CsVF$_3$ (Pm$\bar{3}$m, no. 221), neutral H interstitial, 30-atom simulation cell | r2SCAN+rVV10 | calculated widest gap near the Fermi level: 1.410 eV | calculated gap between filled and empty levels: 1.410 eV
Ca$_3$V$_2$O$_8$ (C2/m, no. 12), Sn substituting for Ca (site 2 of 2), site fraction 1/12 | HSE06 | calculated widest gap near the Fermi level: 4.144 eV | calculated gap between filled and empty levels: 4.144 eV; vs lab value: undoped Ca3V2O8 (R3c): optical gap 3.55 eV (powder, UV-vis diffuse reflectance onset)
Ga$_4$Al$_3$P$_7$ (Imm2, no. 44), neutral P antisite on the Al site (site 1 of 2), 28-atom simulation cell | HSE06 | calculated widest gap near the Fermi level: 0.973 eV | calculated gap between filled and empty levels: 0.289 eV
CsAuTeSe2 (C2/c) | LDA | calculated widest gap near the Fermi level: 0.959 eV | calculated gap between filled and empty levels: 0.959 eV
Zn$_7$S$_4$Te$_3$ (R3m, no. 160) | HSE06 | calculated widest gap near the Fermi level: 1.146 eV | calculated gap between filled and empty levels: 1.146 eV
Co$_3$Se$_4$O$_{10}$Cl$_2$ (C2/m, no. 12), Fe substituting for Co (site 2 of 2), site fraction 1/6 | CAM-B3LYP (remark: doubtful: the cell isn't fully relaxed) | calculated widest gap near the Fermi level: 6.589 eV | calculated gap between filled and empty levels: 6.589 eV | net spin moment of the cell: 19 μB | largest spin moment on one atom: 3.592 μB
Lu$_2$C$_3$N$_6$ (R32, no. 155), As substituting for N, site fraction 1/18 | DD-RSH-CAM | calculated widest gap near the Fermi level: 4.792 eV | calculated gap between filled and empty levels: 4.792 eV
Cs2RuCl2Br4 (I4/mmm) | HSE06 (remark: doubtful) | calculated widest gap near the Fermi level: 1.553 eV | calculated gap between filled and empty levels: 1.553 eV
GaAlAsSb (P-4m2), neutral Al vacancy (next to 4 Sb), 32-atom cell | HSE06 | calculated widest gap near the Fermi level: 0.542 eV | calculated gap between filled and empty levels: 0.000 eV
K$_3$H$_2$GeNO$_3$ (P$\bar{1}$, no. 2), neutral H monovacancy (site 2 of 2), 40-atom simulation cell | r²SCAN (remark: doubtful) | calculated widest gap near the Fermi level: 2.352 eV
Sc$_4$In$_3$AlN$_8$ (Pm, no. 6) | HSE06 | calculated widest gap near the Fermi level: 2.280 eV | calculated gap between filled and empty levels: 2.280 eV
Hf$_2$ZrS$_4$Se$_2$ (P3m1, no. 156), Te substituting for Se (next to 3 Hf), site fraction 1/8 | GW (G0W0 from HSE06) | calculated widest gap near the Fermi level: 1.058 eV | calculated gap between filled and empty levels: 1.058 eV